Simulation summary

AuLi intermetallic (P6_3/mmc) was studied in PBEsol, where its cell volume per atom equals 18.1 Å^3/atom. Within PBE, D022 TiAl3 (I4/mmm) (at 1.5 GPa) is found to have a density of states within about 0.2 eV of the Fermi energy of 0.435 states/eV per atom and an average band velocity magnitude at E_F of 4.623 10⁵ m/s. Within GW (G0W0@PBE), cubic CaF2 (-1.5% (001) biaxial strain, out-of-plane dimension fixed) is found to have a theoretical lowest direct band-gap energy E_dir of 11.04 eV. As measured, unstrained CaF2 (Fm-3m) has a smallest direct gap of 12.1 eV (far-UV reflectance). Ge2STe (R3m) (+1.5% biaxial strain in the (0001) plane, other dimensions held) was studied in LDA, where its theoretical lowest direct band-gap energy E_dir equals 0.431 eV. Al2PAs (P3m1) ((0001) in-plane biaxial strain of +1.2%) was studied in PBEsol, where its out-of-plane strain ε_⊥ for the (0001) orientation equals -0.597 %. Within PBEsol, antifluorite Rb2S (Fm-3m) (-1.2% biaxial strain in the (110) plane) is found to have a density ρ of 3.033 g/cm³, an average nearest-neighbour interatomic distance of 3.289 Å, a shortest Rb nearest-neighbour distance of 3.289 Å, a longest center-to-vertex distance in the Rb coordination polyhedron of 3.321 Å and an out-of-plane strain ε_⊥ for the (110) orientation of 1.099 %. As measured, unstrained Rb2S (C1, Fm-3m) has a density of 2.912 g/cm³. Within r2SCAN, GaAlP2 (P-4m2) (+1% biaxial strain in the (001) plane) is found to have a cell volume per atom of 20.6 Å^3/atom. α-CsCl (Pm-3m) (under an applied pressure of 6 GPa) was studied in r2SCAN, where its theoretical VBM–CBM gap equals 5.61 eV. In experiments on CsCl (Pm-3m) at ambient pressure, the band gap is 8.3 eV.